crystal; space group; case; functional; remark; result; experimental value
TaZrN2; Pmc21; -; DFT (r2SCAN); -; "density 9.024 g/cm³; mean distance to the nearest neighbour 2.083 Å; lattice constant a 3.342 Å; lattice constant b 5.724 Å; lattice constant c 5.774 Å; mean distance from the Zr site to its 4 nearest neighbours 2.161 Å"; -
MgSnO3; R32, No. 155; -; PET-OMat-S (machine-learned potential); without LO-TO splitting; highest zone-center phonon 614 cm⁻¹; -
LaAuZn2Ga; I-4m2; -; SevenNet-l3i5 (machine-learned potential); -; "shear modulus (Hill average) 18.11 GPa; Young's modulus (Hill average) 50.53 GPa; elastic constant C11 102.4 GPa; elastic constant C12 58.63 GPa; elastic constant C13 74.63 GPa; elastic constant C33 103.9 GPa"; -
Pt2MgGa; P4/mmm; on the lattice of Pt2AgGa; mBEEF; doubtful; mean Fermi velocity 9.769 10⁵ m/s; -
HfNb2Al; P4/mmm; -; PET-OMAD-S (machine-learned potential); without LO-TO splitting; highest zone-center phonon 320 cm⁻¹; -
PdNi2Al; P4/mmm; at 7.5 GPa; EAM (force field); -; lowest optical phonon at the zone centre (negative if imaginary) 147.0 cm⁻¹; -
InGa4P2As3; R3m, No. 160; biaxially strained by +2.4% in the (0001) plane; hybrid DFT (HSE06); -; calculated band gap 1.04 eV; -
HfSSe; P3m1, No. 156; biaxially strained by -0.8% in the (0001) plane; rVV10; -; calculated band gap 0.21 eV; -
hafnon (HfSiO4); -; biaxially strained by +1% in the (100) plane; r2SCAN+SOC; -; volume 10.9 Å³ per atom; unstrained HfSiO4 (I41/amd): volume 10.73 Å³/atom (diffraction)
NaTl3Br4; Cmmm, No. 65; uniaxial [010] strain of +3%, laterally clamped; hybrid DFT (HSE06); -; calculated band gap 2.86 eV; -
Cs2LiBiCl6; Fm-3m; -; DFT (r2SCAN); -; calculated band gap 4.06 eV; -
Ga2AlPAs2; Imm2; -; PET-OMAD-S (machine-learned potential); -; elastic Debye temperature 349.2 K; -
Ag3CuNi2Sn2; Amm2, No. 38; -; HSEsol; -; calculated band gap 0.00 eV; -
In3GaSe2S2; R3m; at 1.5 GPa; rVV10; without LO-TO splitting; highest zone-center phonon 279 cm⁻¹; -
InAl3AsSb3; Cm, No. 8; biaxially strained by +1% in the (001) plane; DFT (r2SCAN); without LO-TO splitting; highest zone-center phonon 337 cm⁻¹; -
AgHg2I5; P1, No. 1; -; r2SCAN+D3(BJ)-ATM; -; "mean electronic relative permittivity 4.731; long-wavelength refractive index (mean over directions) 2.175"; -